r²SCAN+rVV10 gives Hg2ZnS3 in Cmc21 (remark: the crystal is unstable) a decomposition energy for release of solid S of 0.39 eV per S atom.

r²SCAN gives a (001)-oriented surface of VMn$_2$B$_4$ in Immm, orthorhombic a specific surface energy of 2.4 J m⁻².

the RPA on formation and cohesion (on r²SCAN's orbitals) gives YCdIn in P$\bar{3}$m1, trigonal a cohesive energy in the random-phase approximation of 3.05 eV atom⁻¹ and an ACFDT-RPA formation energy of -0.467 eV atom⁻¹.

r²SCAN predicts that HfTaN in P4/nmm, tetragonal has a volume of 14 Å3/atom.

r²SCAN predicts that LaMnSbO$_6$ in P312, trigonal has a bulk modulus K of 152 GPa.

r²SCAN gives skutterudite LaFe$_4$As$_{12}$ a ρ of 7.31 g/cc, a decomposition energy (negative if stable) of -19 meV per atom, an atomisation energy per atom of 3.69 eV atom⁻¹ and an electronic density of states at the Fermi level N(E$_F$) of 0.41 per eV per atom.

r²SCAN+U predicts that 1T-Li$_2$MnO$_2$ has an enthalpy of formation of -2.0 eV atom⁻¹.

r²SCAN gives RbCaPO$_4$ in P2$_1$/m, monoclinic a calculated electronic band gap of 5.8 eV.

r²SCAN gives FeAlSi in I4mm, tetragonal an enthalpy of formation of -0.2 eV atom⁻¹.

r²SCAN predicts that Pd$_6$Zn$_2$B in Fm$\bar{3}$m, cubic has a total magnetic moment per atom of 0.0 μB/atom.

PBEsol+DMFT at 600 K with a fixed double counting gives Mn$_2$Ga$_3$ in I4/mmm, tetragonal (double counting: fixed, bands: pbesol, kelvin: 600) a relative DMFT spectral weight of the magnetic ions at the poorer gap edge (taken as 0 for no gap or a gap set by a wide band) of 0.00 % and a mean persistent Mn moment (DMFT) of 2.92 Bohr magnetons.

r²SCAN+U predicts that BaV$_3$O$_8$ in P2$_1$/m, monoclinic has a shear modulus of 33 GPa and a tensile modulus of 86 GPa.

the RPA on formation and cohesion (on r²SCAN's orbitals) gives LaIr$_2$Si$_2$ in P4/nmm, tetragonal an ACFDT-RPA formation energy of -0.992 eV atom⁻¹.

r²SCAN predicts that In$_3$CrO$_6$ in Ia$\bar{3}$, cubic has a total magnetic moment per atom of 0.0 μB/atom.

HSE06 gives MgZnSi$_2$P$_4$ in I$\bar{4}$, tetragonal an enthalpy of formation of -0.4 eV atom⁻¹.

r²SCAN+DMFT at 600 K with a fixed double counting predicts that Fe$_4$CoSiB$_2$ in I4/mcm, tetragonal has a relative DMFT spectral weight of the magnetic ions at the poorer gap edge (taken as 0 for no gap or a gap set by a wide band) of 0.00 % and a mean persistent Fe moment (DMFT) of 0.75 Bohr magnetons.

r²SCAN predicts that a (0001)-oriented surface of ZrMn$_6$GaSn$_5$ in P$\bar{6}$m2, hexagonal has a specific surface energy of 0.8 J m⁻².

diffusion Monte Carlo on cohesion (with LDA's fixed nodes) predicts that Ca2PN3 in Cmce has an E$_{coh}$ (DMC) of 4.84 eV atom⁻¹.

r²SCAN gives LaCoGe$_2$ in Cmcm, orthorhombic a maximum local magnetic moment of 1.04 Bohr magnetons, a saturation magnetization of 0.00 T, a Fermi-level spin polarization magnitude of 0.00 % and an energy of the lowest non-ferromagnetic order relative to the ferromagnetic state of -33 meV per magnetic atom.

r²SCAN gives KSb$_2$Se$_4$ in P$\bar{1}$, triclinic a reaction energy for release of solid selenium of -0.01 eV per Se atom and a mass of selenium liberated in step 1 relative to initial sample mass of 6.6 %.

r²SCAN predicts that Zn3MnSe4 in P-43m has a calculated electronic band gap of 1.8 eV.

r²SCAN+U+rVV10 predicts that Co$_9$FeO$_{20}$ in P$\bar{1}$, triclinic has a maximum local magnetic moment of 3.34 Bohr magnetons, a saturation magnetization of 0.00 T and an energy of the lowest non-ferromagnetic order relative to the ferromagnetic state of -24 meV per magnetic atom.

r²SCAN gives LaPt2Si in Cmcm a bulk modulus K of 134 GPa.

r²SCAN gives CaAu$_6$Bi$_2$ in P3m1, trigonal a shear modulus of 23 GPa and a tensile modulus of 65 GPa.

r²SCAN predicts that Y$_3$NiGaS$_7$ in P6$_3$, hexagonal has a shear modulus of 38 GPa and a tensile modulus of 96 GPa.

r²SCAN predicts that MoP in P-6m2 has an enthalpy of formation of -0.7 eV atom⁻¹.

HSE06 predicts that NaCaCl$_3$ in R$\bar{3}$, rhombohedral has a calculated smallest valence-to-conduction band separation at the same k-point of 6.98 eV.

r²SCAN gives a (0001)-oriented surface of Ca$_2$SCl$_2$ in P$\bar{3}$m1, trigonal a specific surface energy of 0.0 J m⁻².

r²SCAN predicts that Nb3B2 in P4/mbm has a total magnetic moment per atom of 0.0 μB/atom.

r²SCAN+rVV10 predicts that 1T-PtTe$_2$ has a volume of 25 Å3/atom. When PtTe2 (P-3m1) is measured, the volume is 24.43 Å³/atom (diffraction).

HSE06 predicts that CaTi2SnO6 in Amm2 has a total magnetic moment per atom of 0.0 μB/atom.

r²SCAN gives Li$_2$BaSe$_2$ in I4/mmm, tetragonal a volume of 23 Å3/atom.